Calculated properties

DFT (r2SCAN) run on MgWO4 in C2, no. 5 finished: frequency of the highest optical mode at q = 0 neglecting LO–TO splitting = 970 cm^-1, phonon frequency ω of the strongest Raman-active mode with 120 < ω < 400 cm⁻¹ = 157 cm^-1, absolute Raman efficiency of the dominant line in the 120–400 cm⁻¹ window = 643.8 10⁻⁹ per cm and steradian, differential Raman cross-section per unit volume summed over all non-LO lines between 120 and 400 cm⁻¹ = 1337.5 10⁻⁹ per cm and steradian, fraction of the full spectrum's integrated Raman intensity due to the strongest line from 120 to 400 cm⁻¹ = 28 %; vs lab value: MgWO4 (P2/c): highest zone-centre phonon 917 cm⁻¹ (Raman spectroscopy)
HSE06+D3 run on Bi4GeTe6S in P-3m1, no. 164 finished: formation energy per atom = -0.25 eV atom⁻¹
r²SCAN+rVV10 run on Li2GeTe2 in Pmn2_1, no. 31 finished: volume per atom = 23.7 Å3/atom
hybrid DFT (HSE06) run on rhombohedral LaAlO3 in R-3c finished: computed E_gap = 5.28 eV; vs lab value: band gap 5.6 eV (single crystal, optical measurement)